Task: estimate the SevenNet-l3i5 (machine-learned potential) result for Mn<sub>Ti</sub> (14-fold site) in Ti<sub>3</sub>Co<sub>4</sub>Zn intermetallic (space group R-3m) (1 of 12 replaced).
Answer: substitution energy E<sub>sub</sub> 0.95 eV

Task: estimate the PET-OMat-S (machine-learned potential) result for VCrPt2 (space group P4/mmm).
Answer: mixing enthalpy with respect to P4/mmm VPt and P4/mmm CrPt -46.95 meV atom⁻¹

Q: What does DFT (LDA) give for magnesium mercury telluride (MgHg<sub>2</sub>Te<sub>3</sub>) (space group Cmc2<sub>1</sub>) (remark: doubtful: the gap is so narrow that the bands may be inverted)?
A: The hole effective mass m<sub>h</sub>* harmonically averaged over directions is 0.072 m₀.

Q: What does vdW-DF-C09 give for a (001) slab of scandium rhodium arsenide (ScRhAs) (space group Pnma) (thickness t = 15.0 Å)?
A: The density of electronic states g(E) within roughly 0.2 eV on either side of the Fermi level is 0.773 states/eV per atom.

Q: What does optPBE-vdW give for a (100)-oriented film of iron silicide (Fe<sub>10</sub>Si) (about 10 Å thick, with cobalt in place of the outermost iron)?
A: The vacuum work function is 4.50 eV.

Q: What does DFT (r2SCAN) give for a (110) slab of scandium bismuth selenide (Sc<sub>5</sub>Bi<sub>4</sub>Se) (space group I4/mmm) (thickness t = 11.7 Å)?
A: The vacuum work function is 3.90 eV.

Task: estimate the optB86b-vdW result for vanadium at the Ti position (site 1 of 4) in Ti<sub>4</sub>ZnAl<sub>11</sub> intermetallic (space group P4mm) (dopant: V, 12.5%).
Answer: density of electronic states g(E) within roughly 0.4 eV on either side of the Fermi level 0.384 states/eV per atom

Task: estimate the hybrid DFT (HSE06) result for NaSr<sub>4</sub>B<sub>3</sub>N<sub>6</sub> (space group Im-3m).
Answer: atomic volume 15.3 Å^3/atom
Experiment gives it a volume of 15.48 Å³/atom (diffraction).